{"formula": "Ca3WO6", "sg": "#14", "xc": "r²SCAN", "formation energy [eV per atom]": -3.07, "experiment": "formation enthalpy = -2930 kJ/mol (298 K, thermochemical tables)"}
{"formula": "Ni3GeTe2", "sg": "#194", "xc": "r2SCAN+rVV10", "formation energy [eV per atom]": -0.26}
{"formula": "TaNi2Ru", "sg": "#123", "case": "(111) surface", "xc": "r²SCAN", "vacuum work function [eV]": 4.95}
{"formula": "TiPtGa", "sg": "#194", "xc": "r²SCAN", "atomic volume [Å3/atom]": 15.3}
{"formula": "Sc10Sn6N", "sg": "#162", "xc": "r²SCAN", "atomic volume [Å3/atom]": 21.7}
{"formula": "TaS2", "sg": "#188", "xc": "optB88-vdW", "formation energy [eV per atom]": -1.13, "experiment": "TaS2 (hexagonal): formation enthalpy = -354 kJ/mol (298 K)"}
{"formula": "Li4BiNb3O12", "sg": "#146", "case": "interstitial copper atom", "xc": "r²SCAN", "binding energy Eb of one inserted Cu atom [eV]": -0.26, "V(host + one Cu atom) − V(host) [Å³]": 21.7, "Δμ_tot of the cell upon incorporation of a single Cu atom [Bohr magnetons]": 1}
{"formula": "K2NaBiO4", "sg": "P2/c", "xc": "HSE", "calculated band-gap energy [eV]": 2.72}
{"formula": "NiPd3AuCdAl3", "sg": "#38", "xc": "r²SCAN", "formation energy [eV per atom]": -0.68}
{"formula": "Zr2TaSn2C2", "sg": "P-3m1", "case": "(0001) surface", "xc": "r²SCAN", "vacuum work function [eV]": 5.10}
{"formula": "Hf2CN", "sg": "#141", "case": "(001) surface", "xc": "r²SCAN", "vacuum work function [eV]": 2.74}
{"formula": "BaLa2Ac2Au4", "sg": "#71", "xc": "r²SCAN", "formation energy [eV per atom]": -0.76}
{"formula": "Sc2TaS6", "sg": "#162", "xc": "r2SCAN+D4", "G [GPa]": 17, "modulus of elasticity [GPa]": 44}
{"formula": "Na2LiNbO4", "sg": "#13", "xc": "r²SCAN", "formation energy [eV per atom]": -2.49}
{"formula": "Y5ZrAl3Si6", "sg": "#44", "xc": "r²SCAN", "total magnetic moment per atom [μB per atom]": 0.00}
{"formula": "Ta11W5Sn", "sg": "#129", "case": "no spin", "xc": "r2SCAN+rVV10", "formation energy [eV per atom]": -0.04}
{"formula": "InAlP2", "sg": "#115", "xc": "a search for surface states (r2SCAN)", "remark": "may differ on a face or cut of like energy", "calculated in-gap extent of unoccupied surface states below the bulk CBM [eV]": 0.63, "calculated extent of occupied surface states into the band gap [eV]": 0.04, "calculated energy range of the band gap covered by surface states [eV]": 0.66}
{"formula": "TlInCl2", "sg": "#198", "xc": "r²SCAN", "total magnetic moment per atom [μB per atom]": 0.00}
{"formula": "Y2Ru2O7 pyrochlore", "xc": "r²SCAN", "remark": "the magnetic order is undecided", "maximum on-site magnetic moment [Bohr magnetons]": 1.18, "saturation magnetization [T]": 0.00, "experiment": "ordered moment = 1.36 μB (cubic pyrochlore, for Ru, neutron powder diffraction)"}
{"formula": "MgHgGeSiAsP3", "sg": "#1", "xc": "r²SCAN", "formation energy [eV per atom]": -0.25}
{"formula": "Sr4GeTe2", "sg": "#9", "case": "neutral tellurium monovacancy", "xc": "r2SCAN+rVV10", "change in total supercell magnetisation on introducing a vacancy [Bohr magnetons]": 0.00}
{"formula": "SrLa8Zr7N16", "sg": "#2", "xc": "r²SCAN", "calculated band-gap energy [eV]": 0.00}
{"formula": "Sr4Ga6O12(O2)", "sg": "#146", "xc": "HSE", "calculated direct gap Eg^dir [eV]": 4.08, "calculated fundamental gap including spin–orbit effects [eV]": 4.06, "ρ [g/cc]": 4.07, "formation energy with respect to competing phases [meV atom⁻¹]": 31}
{"formula": "TaMo2Ga2B4", "sg": "#131", "xc": "r²SCAN", "calculated band-gap energy [eV]": 0.00}
{"formula": "LaYbTiN3", "sg": "C2/c", "xc": "r²SCAN", "bulk modulus B [GPa]": 110}
{"formula": "Sr3PtHf2O9", "sg": "#14", "xc": "r²SCAN", "formation energy with respect to competing phases [meV atom⁻¹]": 1}
{"formula": "AgMg3Pd(PO4)3", "sg": "Imma", "case": "(010) surface", "xc": "the study of adsorption in HSE06+D4 (starting from r2SCAN+rVV10's structures)", "CO adsorption energy (HSE06+D4) [eV]": -0.44}
{"formula": "Tl2Ga2SiSe6", "sg": "#140", "xc": "r2SCAN+rVV10", "calculated band-gap energy [eV]": 1.51}
{"formula": "Hf3Cu4Sn4", "sg": "#8", "xc": "r²SCAN", "calculated band-gap energy [eV]": 0.00}
{"formula": "BaPbTe2", "sg": "#141", "xc": "r2SCAN+rVV10", "atomic volume [Å3/atom]": 38.8}
{"formula": "SrCuScS3", "sg": "#63", "case": "(001) surface", "xc": "r²SCAN", "surface energy γ [J m⁻²]": 0.68}
{"formula": "Ni5Pt3", "sg": "#156", "case": "(0001) surface, slab: large", "xc": "r²SCAN", "F adsorption energy (r2SCAN) [eV]": 0.34}